GGA-PBE run on CaFe2PAs (I4mm), (100) surface, 3.9 Å film (remark: doubtful) finished: surface energy = 1.47 J m⁻²
HSE06@PBE run on w-BN (P63mc), (10-10) surface, 6.6 Å film finished: ionisation energy = 6.53 eV
r²SCAN run on rhombohedral ordered Hf0.5Zr0.5Se2 (R-3m), (11-20) slab, 9.9 Å film (remark: doubtful: it includes the strain energy of another functional's geometry) finished: surface energy = -0.36 J m⁻²
GGA-PBEsol run on orthorhombic ScAlPAs (Pmn2_1) finished: theoretical energy gap between occupied and unoccupied states = 0.000 eV
PBEsol+D3(BJ) run on triclinic LiAgAu2I8 (P-1), neutral I vacancy (next to 1 Au and 2 Li), 24-atom cell (remark: doubtful: the moment doesn't fit the electron count, so bands are partly filled on this k-mesh) finished: net spin magnetic moment per cell = 0.680 Bohr magnetons, maximum local spin moment = 0.111 Bohr magnetons
GGA-PBE run on orthorhombic W2MoO9 (Cmmm) finished: lattice parameter along the a axis = 7.460 Å, cell parameter along the b axis = 12.89 Å, c lattice constant = 3.829 Å, D_calc = 5.480 g/cc, mean distance to the closest neighbouring atom = 1.915 Å, W–neighbour distance averaged over the 6 closest atoms = 1.918 Å
GGA-PBE run on W6Cr7 (R-3m) finished: atomic volume = 13.7 A^3/atom
GGA-PBE run on tetragonal YCd4SbO4 (P4/mmm) finished: formation energy per atom = -1.20 eV/atom
SevenNet-l3i5+D3(BJ) (machine-learned potential) run on trigonal BaSr4Ta2Nb2O15 (P3m1) (remark: doubtful: the cell and its end members may not have kept one structure) finished: ΔH_mix relative to Ba5Ta2Nb2O15 (P-3m1) and Sr5Ta2Nb2O15 (P-3m1) = -1.154 meV/atom
EAM (force field) run on NiAl (P6/mmm), (10-11) surface, 4.8 Å film finished: surface energy = 1.79 J m⁻²
GGA-PBE run on rhombohedral ordered Na0.5Li0.5NbO3 (R3), neutral antisite Nb on the Na sublattice, 40-atom cell, from the pure elements (remark: doubtful: it includes the strain energy of another functional's geometry) finished: E_form = 2.15 eV
GGA-PBE run on trigonal ordered Zr0.5Ti0.5 (P-3m1), (10-10) slab, 10.5 Å film finished: DOS near E_F (about ±0.2 eV) = 1.483 states/eV per atom
GGA-PBEsol run on NaHg2 (P6/mmm), (11-20) surface, 10.3 Å film (remark: doubtful: it includes the strain energy of another functional's geometry) finished: surface energy = 0.47 J m⁻²
vdW-DF-cx run on hexagonal NiPt (P-6m2), (11-20) slab, 5.4 Å film finished: net magnetic moment μ = 0.55 μB per atom
GGA-PBEsol run on beta-Y2Si2O7 (C2/m) finished: atomic volume = 12.9 A^3/atom [experiment: volume 12.91 Å³/atom (100 K, diffraction)]
HSE06 run on TiSnS2Se2, freestanding sheet (remark: doubtful) finished: vacuum work function = 6.04 eV
GGA-PBEsol run on TiSiC2 (P3m1), P substituting for C (site 6 of 8), 1 in 24 finished: lattice parameter along the a axis = 3.201 Å, c lattice constant = 21.35 Å, average distance from the dopant site to its 4 nearest neighbors = 2.273 Å, per-atom volume change ΔV/V_0 = 2.350 %
GGA-PBEsol run on Li2TaNbO6 (Amm2), neutral O vacancy (next to 1 Nb), 30-atom cell finished: theoretical largest spacing between adjacent energy levels near the Fermi level = 2.460 eV, theoretical energy gap between occupied and unoccupied states = 0.851 eV
GGA-PBEsol run on orthorhombic ordered YSc2Al0.5Ga0.5N4 (Cmmm) finished: D_calc = 5.090 g/cc, mean distance to the closest neighbouring atom = 2.154 Å, lattice parameter along the a axis = 6.486 Å, cell parameter along the b axis = 8.783 Å, c lattice constant = 6.487 Å, Al–neighbour distance averaged over the 6 closest atoms = 2.160 Å
HSE06@PBE run on scheelite-type BaWO4 (I41/a), (001) surface, 12.9 Å film finished: theoretical smallest direct gap = 6.287 eV
B3LYP run on LaY2LuO6 (P3m1), Sn substituting for Lu, 1 in 4 finished: theoretical energy gap between occupied and unoccupied states = 1.422 eV
optB88-vdW run on orthorhombic Hg2GeO4 (Fddd), freestanding sheet, 1 layer finished: conduction band minimum below the vacuum level = 4.12 eV
GGA-PBE run on hexagonal ZrN (P6_3/mmc), (10-10) slab, 8.2 Å film finished: DOS near E_F (about ±0.2 eV) = 0.361 states/eV per atom
r²SCAN run on tetragonal B2PN (P4/mmm) finished: DOS near E_F (about ±0.4 eV) = 0.311 states/eV per atom